First-principles data

crystal & symmetry & functional & result & experiment \\
\hline
Al$_4$Ga$_2$IrLa & P4/mmm & r2SCAN & imaginary part of the interband dielectric function at 3 eV 14; imaginary part of the interband dielectric function at 5 eV 9.4 & - \\
RuLa$_2$C & Immm & r²SCAN+rVV10 & ρλ along the worst axis 39.7 ×10⁻¹⁶ Ω m² & - \\
nickel selenate (NiSeO$_4$) & C2/c & r²SCAN+U & V/N 13.9 Å3/atom & NiSeO4 (Cmcm): volume = 11.58 Å³/atom (diffraction) \\
orthorhombic lanthanum disulfide & - & r2SCAN & stiffness coefficient c$_{44}$ 33.9 GPa; stiffness coefficient c$_{55}$ 48.1 GPa; stiffness coefficient c$_{66}$ 35.1 GPa & - \\
CoLiRb$_2$O$_4$ & Fddd & r²SCAN+U & energy offset ΔE to the next same-spin valence band 0.00 eV & - \\
AlAu$_2$Ba & P6$_3$/mmc & r2SCAN & intensity reflection coefficient at 450 nm 44 %; intensity reflection coefficient at 550 nm 62 %; intensity reflection coefficient at 633 nm 60 %; intensity reflection coefficient at 650 nm 60 % & - \\
MnCuO$_3$F & C2/m & r²SCAN+U & first-neighbor distance r(Mn–F) 1.84 Å; first-neighbor distance r(Cu–O) 1.85 Å & - \\
Bi$_2$K$_4$O$_5$ & P-1 & r2SCAN & m$_e$* (18° from [111]) 1.1 mₑ; electron effective mass at 17° from the a axis 2.0 mₑ; m$_e$* (14° from [1−11]) 3.7 mₑ & - \\
GaNiTb & Pnma & r2SCAN & V/N 17.8 Å3/atom & - \\
InSc$_6$P$_2$S$_3$ & C2/m & r2SCAN & mean interband ε″ (800–2500 nm) 20 & - \\
TlMg$_2$Li & Fm-3m & r2SCAN & Tl 6s electron count per atom (filled states) 1.7; DOS-weighted average of E − E$_F$ over occupied Tl 6s states -7.50 eV; Tl 6p electron count per atom (filled states) 4.0; DOS-weighted average of E − E$_F$ over occupied Tl 6p states -2.64 eV & - \\
TlKSiTe$_2$S & C2/m & r²SCAN+rVV10 & E$_f$ -0.70 eV atom⁻¹ & - \\